* (001)-oriented rock-salt LuN surface, 14.1 Å film: TPSS ionization potential 3.2 eV
* (010)-oriented ordered NiGe<sub>0.5</sub>Si<sub>0.5</sub> surface (P2<sub>1</sub>/m), 6.8 Å film: DFT (PBEsol) (remark: doubtful: the k-mesh, or the interpolation on it, may be too coarse) density of states within about 0.2 eV of the Fermi level 0.429 states/eV per atom
* (10-11)-oriented As<sub>2</sub>Cd<sub>2</sub>Sr surface (P-3m1), 10.2 Å film: HSE06@PBE ionization potential 4.2 eV
* (11-20)-oriented rosiaite-type O<sub>6</sub>PbSb<sub>2</sub> surface, 8.1 Å film: HSE06 hybrid DFT calculated band gap 3.5 eV [expt.: bulk O6PbSb2 (P-31m): band gap = 3.54 eV (powder, UV-vis diffuse reflectance)]